Calculated properties

PBEsol predicts that delta1-molybdenum mononitride (biaxial ε_∥ = -1.5%, (0001) plane) (remark: without LO-TO splitting) has a maximum zone-center phonon frequency (no LO-TO splitting) of 532 cm⁻¹. PET-MAD-S 1.6 (machine-learned potential) gives monoclinic In2Ga3AlP6 (Cm) (remark: without LO-TO splitting) a maximum zone-center phonon frequency (no LO-TO splitting) of 435 cm⁻¹. SevenNet-l3i5 (machine-learned potential) predicts that rhombohedral ordered AlP0.5As0.5 (R3m) (remark: without LO-TO splitting) has a maximum zone-center phonon frequency (no LO-TO splitting) of 401 cm⁻¹. PBE gives scheelite-type hafnium germanate (+2.25% uniaxial deformation along [110], cell otherwise fixed) (remark: without LO-TO splitting) a maximum zone-center phonon frequency (no LO-TO splitting) of 725 cm⁻¹. PBE+D3(BJ) gives tetragonal zirconium silicon telluride (P4/nmm) (remark: without LO-TO splitting) a maximum zone-center phonon frequency (no LO-TO splitting) of 341 cm⁻¹. r2SCAN gives Ba2PbHfO6 (Fm-3m) (on the lattice of Ba2PbTiO6) (remark: without LO-TO splitting) a maximum zone-center phonon frequency (no LO-TO splitting) of 844 cm⁻¹. PBE+D3 gives tetragonal PbSnO2 (P4mm) (uniaxial strain ε = -1% along [001]) (remark: without LO-TO splitting) a maximum zone-center phonon frequency (no LO-TO splitting) of 429 cm⁻¹. GFN1-xTB (tight binding) predicts that monoclinic MoPtS4 (C2/m) (remark: doubtful: it relaxed to a cell whose proportions differ from the given one's by over 8%; without LO-TO splitting) has a maximum zone-center phonon frequency (no LO-TO splitting) of 311 cm⁻¹. CHGNet 0.3.0 (machine-learned potential) predicts that orthorhombic ordered Sn0.125Si0.875 (Amm2) (biaxial ε_∥ = -2%, (001) plane) (remark: without LO-TO splitting) has a maximum zone-center phonon frequency (no LO-TO splitting) of 406 cm⁻¹. PW91 gives tetragonal CoAgZn2 (P4/mmm) (biaxial ε_∥ = -1%, (001) plane) (remark: without LO-TO splitting) a maximum zone-center phonon frequency (no LO-TO splitting) of 225 cm⁻¹. PBE predicts that tetragonal Sr2TiSnO6 (I4/m) (P = 6 GPa) (remark: without LO-TO splitting) has a maximum zone-center phonon frequency (no LO-TO splitting) of 793 cm⁻¹. r2SCAN predicts that tetragonal LiPbP (P4_2/mmc) (remark: without LO-TO splitting) has a maximum zone-center phonon frequency (no LO-TO splitting) of 589 cm⁻¹. SevenNet-0 (machine-learned potential) predicts that orthorhombic Nb2SC (Imm2) (remark: without LO-TO splitting) has a maximum zone-center phonon frequency (no LO-TO splitting) of 489 cm⁻¹. Stillinger-Weber (force field) gives rhombohedral ordered Cd0.5Hg0.5S (R3m) (uniaxial strain ε = -0.5% along [11-20]) (remark: without LO-TO splitting) a maximum zone-center phonon frequency (no LO-TO splitting) of 371 cm⁻¹. PBE+D3(BJ) gives GeSSe (P3m1) (remark: without LO-TO splitting) a maximum zone-center phonon frequency (no LO-TO splitting) of 353 cm⁻¹. MACE-MPA-0 (machine-learned potential) gives CsCl-type HfOs (biaxial ε_∥ = -1%, (111) plane) (remark: without LO-TO splitting) a maximum zone-center phonon frequency (no LO-TO splitting) of 147 cm⁻¹. PBE gives orthorhombic barium metatitanate (uniaxial strain ε = +3% along [010]) (remark: without LO-TO splitting) a maximum zone-center phonon frequency (no LO-TO splitting) of 574 cm⁻¹. Experiment gives unstrained BaTiO3 (Amm2) a highest zone-centre phonon of 532 cm⁻¹ (Raman scattering). PBE gives orthorhombic MgGeN2 (Pna21) (-0.75% biaxial strain in the (001) plane) (remark: without LO-TO splitting) a maximum zone-center phonon frequency (no LO-TO splitting) of 752 cm⁻¹. optB88-vdW predicts that 1T-titanium(IV) selenide (P = 1.5 GPa) (remark: without LO-TO splitting) has a maximum zone-center phonon frequency (no LO-TO splitting) of 294 cm⁻¹. rev-vdW-DF2 gives hexagonal aluminum monophosphide (P6_3/mmc) (remark: without LO-TO splitting) a maximum zone-center phonon frequency (no LO-TO splitting) of 532 cm⁻¹. PET-OMat-S (machine-learned potential) predicts that zincblende indium monoantimonide (F-43m) (+3% biaxial strain parallel to (001), zero out-of-plane strain) (remark: without LO-TO splitting) has a maximum zone-center phonon frequency (no LO-TO splitting) of 148 cm⁻¹. When unstrained InSb (zincblende, F-43m) is measured, the highest zone-centre phonon is 179.6 cm⁻¹ (300 K, polarized micro-Raman). PBEsol predicts that α-quartz silicon(IV) oxide (+2% biaxial strain parallel to (0001), zero out-of-plane strain) (remark: without LO-TO splitting) has a maximum zone-center phonon frequency (no LO-TO splitting) of 1148 cm⁻¹. Experiment gives unstrained SiO2 (P3221) a highest zone-centre phonon of 1157 cm⁻¹ (1.5 K, infrared reflectivity fit). PBE gives CsCl-type LaZn (Pm-3m) (-3% biaxial strain parallel to (111), zero out-of-plane strain) (remark: without LO-TO splitting) a maximum zone-center phonon frequency (no LO-TO splitting) of 134 cm⁻¹. GFN1-xTB (tight binding) predicts that orthorhombic ordered Si0.5Ge0.5 (Pmma) (remark: without LO-TO splitting) has a maximum zone-center phonon frequency (no LO-TO splitting) of 433 cm⁻¹. In the lab, Si0.5Ge0.5 (diamond-type random alloy, Fd-3m) shows a highest zone-centre phonon of 490 cm⁻¹ (film, 300 K, Raman scattering).